Simulation summary

| Crystal | Space group | Case | Theory | Remark | Result | lab value |
|---|---|---|---|---|---|---|
| CaMn2P2 | P-3m1 | on the lattice of SrMn2P2 | WC | - | electronic DOS in a window of about ±0.2 eV centered on the Fermi energy 0.673 states/eV per atom; spin polarisation in the vicinity of the Fermi level 19.59 %; highest spin magnetic moment among all atomic sites 1.830 μB | CaMn2P2 (P-3m1): ordered moment = 4.2 μB (for Mn, give or take 0.5, at a low temperature, by neutron diffraction, on a single crystal) |
| MgZn2O3 | Imm2, #44 | - | GGA-PBEsol | - | lattice parameter a 3.234 angstrom; unit-cell edge length b 9.664 angstrom; unit cell dimension c 4.529 angstrom; mass density 4.763 g/cm3; mean nearest-neighbour distance 1.967 angstrom; smallest first-neighbour distance of magnesium 1.961 angstrom | - |
| WSi3O8 | C2, #5 | - | MACE-MPA-0 (machine-learned potential) | - | frequency of the lowest Γ-point optical mode (negative values denote imaginary frequencies) 23.78 1/cm | - |
| MoW3 | Fm-3m | on the lattice of Nb3Mo | LDA (VWN) | - | calculated bandgap energy 0.00 eV | - |
| wurtzite SiC | - | +2.25% [0001]/[1-100] shear strain | GW (G₀W₀@PBE) | - | calculated bandgap energy 3.08 eV | unstrained SiC (2H, P63mc): band gap = 3.2 eV |
| ordered CdS0.5Se0.5 | Cm, #8 | - | HSE06@PBE | doubtful: the k-mesh, or the interpolation on it, may be too coarse | calculated bandgap energy 1.53 eV | - |
| strontianite (SrCO3) | Pnma, #62 | - | PW91 | - | calculated smallest valence-to-conduction band gap at the same k-point 4.500 eV | - |
| TaW2SnS8 | Pmm2, #25 | - | PBE+D3(BJ) | - | calculated bandgap energy 0.00 eV | - |
| BaPbOS | R3m, #160 | +2% axial strain along [0001] at fixed cross-section | DFT-LDA | - | calculated smallest valence-to-conduction band gap at the same k-point 1.841 eV | - |
| ordered Hf0.125Zr0.875N | C2/m, #12 | - | GGA-PBE | - | electronic DOS in a window of about ±0.4 eV centered on the Fermi energy 0.312 states/eV per atom | - |
| fcc Li | - | - | MACE-MPA-0 (machine-learned potential) | - | compression modulus 13 GPa | Li (phase not stated): bulk modulus = 12.17 GPa (150 K, average of several measurements) |
| NaGeNO | Pca2_1, #29 | +3% [001]/[010] shear strain | GGA-PBE | doubtful | hole effective mass (harmonic mean over directions) 3.073 m_e | - |